DFT results

SnSe [P63/mmc] / r2SCAN+rVV10 / volume: 27.2 Å³ per atom [expt.: SnSe (Fm-3m): volume 27.27 Å³/atom (diffraction)]
Co6Ag [C2/m] / PBEsol / volume: 11.4 Å³ per atom